DFT results

[r2SCAN] Co2Ni3 [I4/mmm]: calculated bandgap = 0.00 eV
[HSE06] ordered Zr0.5Ti0.5PdCuAl [P-4m2, No. 115], substitutional tungsten on the titanium site, 1 in 4: substitution energy E_sub = 2.37 eV
[r2SCAN] FeCo2NiSe6 [R3, No. 146], substitutional zinc on the cobalt site (site 1 of 2), 1 in 6: electronic density of states near the Fermi level (within about 0.4 eV) = 0.483 states/eV per atom, spin polarization P close to the Fermi level = 4.01 %, cell spin magnetic moment = 6.85 μB, highest spin magnetic moment among all atomic sites = 1.968 μB
[rVV10] ScI3 [R-3, No. 148], free-standing 2D crystal, 3 layers: calculated bandgap = 1.89 eV
[PBEsol] Ga4VO8 [C2/m, No. 12], substitutional tin on the gallium site (4-fold site), 1 in 8: cell spin magnetic moment = 2.944 μB, highest spin magnetic moment among all atomic sites = 1.141 μB
[HSE06] Bi3GaO6 [P21/c, No. 14], (001) facet, 8.1 Å film: electron affinity = 2.31 eV
[vdW-DF2] BaRuIrGe2 [I-4m2, No. 119], (100) facet, 12.8 Å film (remark: doubtful: it includes the strain energy of another functional's geometry): γ_surf = 1.12 J/m^2
[LDA] MgCd5ZnTe7 [R3m, No. 160]: calculated width of the largest electronic gap close to EF = 0.573 eV, calculated HOMO-LUMO gap = 0.573 eV
[PBEsol] VIrAl2 [Fm-3m, No. 225], (110) facet, 8.5 Å film: electronic density of states near the Fermi level (within about 0.2 eV) = 0.718 states/eV per atom, spin polarization P close to the Fermi level = 58.97 %, highest spin magnetic moment among all atomic sites = 2.144 μB, MAE (positive for easy axis) = -0.325 meV/atom, MAE per unit area of the film (positive for easy axis) = -3.229 mJ/m², local orbital moment on the most magnetic species = 0.032 μB
[HSEsol] thortveitite-type Sc2Ge2O7 [C2/m], (110) surface, 5.1 Å film: electron affinity = 2.78 eV
[HISS] K2HOCl [P21/m, No. 11], (010) facet, 8.3 Å film: calculated Eg (direct) = 5.671 eV
[HSE06] Ca2ZrSnP4 [P2/m, No. 10] (remark: doubtful: it includes the strain energy of another functional's geometry): formation energy from the elements = -0.90 eV per atom
[HSE06] Rb4Cd4O2SeS3 [P1]: mean nearest-neighbour (NN) distance of sulfur for a coordination number of 3 = 2.612 angstrom
[r2SCAN] Ca2Ag4ZnAl3 [P-4m2, No. 115], neutral silver vacancy (site 3 of 3), 30-atom cell, from the pure elements: E_form = 0.98 eV
[HISS] Co2Sn3 [P63/mmc], (0001) surface, 6.3 Å film: calculated bandgap = 0.00 eV
[r2SCAN] LaPdMnGe2 [I-4m2, No. 119], (100) facet, 6.4 Å film: work function Φ = 3.78 eV
[PBEsol] RhPdO2 delafossite, (10-10) facet, 5.2 Å film: calculated bandgap = 0.00 eV [experimental value: bulk RhPdO2 (R-3m): band gap 0 eV (metallic, no gap)]
[r2SCAN+D3(BJ)] La2CuO4 [Cmce, No. 64]: electronic density of states near the Fermi level (within about 0.4 eV) = 0.137 states/eV per atom
[BEEF-vdW] 2H-WSe2, substitutional silicon on the tungsten site, 1 in 8: calculated width of the largest electronic gap close to EF = 0.507 eV, calculated HOMO-LUMO gap = 0.000 eV [experimental value: WSe2 (P63/mmc): band gap 1.2 eV (n-type)]
[HSE06] ordered BaMg0.5Zn1.5Ga2 [C222, No. 21], substitutional gold on the zinc site (5-fold site), 1 in 9: electronic density of states near the Fermi level (within about 0.4 eV) = 0.446 states/eV per atom
[HSE06] Hf6AgSb2, thin (10-10)-oriented layer, about 13 Å thick (on the ordered crystal's own axes), with Ti for the outermost Hf: calculated bandgap = 0.00 eV
[r2SCAN+rVV10] Y2PdAg [Fm-3m, No. 225], substitutional lead on the silver site, 25% Pb: electronic density of states near the Fermi level (within about 0.4 eV) = 0.646 states/eV per atom
[HSE06] ordered In0.5Ga0.5Sb [Pmc21, No. 26], substitutional aluminum on the indium site, 1 in 8: calculated width of the largest electronic gap close to EF = 0.481 eV, calculated HOMO-LUMO gap = 0.481 eV [experimental value: undoped In0.5Ga0.5Sb (alloy, F-43m): band gap 0.43 eV]
[PBEsol] Au2Ag6Sb, thin (010)-oriented layer, about 13 Å thick (on the ordered crystal's own axes), with Cd for the outermost Ag: electronic density of states near the Fermi level (within about 0.2 eV) = 0.337 states/eV per atom